Computed values

Calculations on Hf3Os [Immm] with r²SCAN yield an average volume per atom of 19.4 A^3/atom. In the lab, ZnMoO4 (P-1) shows a volume of 14.27 Å³/atom (diffraction). Calculations on ZnMoO4 [C2/m] with r2SCAN+U yield an average volume per atom of 13.4 A^3/atom.